SrCa3Mg4 in P4/mmm was studied in GGA-PBEsol, where its mean atomic volume equals 31.5 A^3/atom.
Within r²SCAN, HfSnO4 in Pmn21 is found to have a mean atomic volume of 12.3 A^3/atom.
Within HSE, Na2Mo2O7 in P-1 is found to have a mean atomic volume of 14.5 A^3/atom.
C22H2F10O2Se3 in P-1 was studied in HSE06+D3(BJ) (remark: doubtful: the cell isn't fully relaxed), where its mean atomic volume equals 13.5 A^3/atom.
Hg5ZnS4TeSe in Pm was studied in r²SCAN, where its mean atomic volume equals 26.9 A^3/atom.
Within r²SCAN, GaNbO4 in P1 (P1 configuration, 59% heteroatomic pairs) is found to have a mean atomic volume of 12.8 A^3/atom. Measurements on GaNbO4 (C2) find a volume of 12.59 Å³/atom (diffraction).
Within MACE-MPA-0 (machine-learned potential), Mo3RuCN in Imm2 is found to have a mean atomic volume of 12.0 A^3/atom.
Sc2PSe in Pmmn (+0.75% biaxial strain in the (001) plane) was studied in GGA-PBEsol, where its mean atomic volume equals 19.1 A^3/atom.
Within GGA-PBEsol, stannite Cu2CdSnS4 in I-42m (uniaxial [110] strain of -1%) is found to have a mean atomic volume of 20.7 A^3/atom.
Ir7NiGe4 in C2/m was studied in HSE, where its mean atomic volume equals 13.9 A^3/atom.
LiIn2BiSe2 in I-4m2 was studied in GGA-PBEsol, where its mean atomic volume equals 29.4 A^3/atom.
Mn2Ge in P-62m was studied in MACE-MPA-0 (machine-learned potential) (remark: doubtful: it relaxed to a cell whose proportions differ from the given one's by over 8%), where its mean atomic volume equals 13.6 A^3/atom.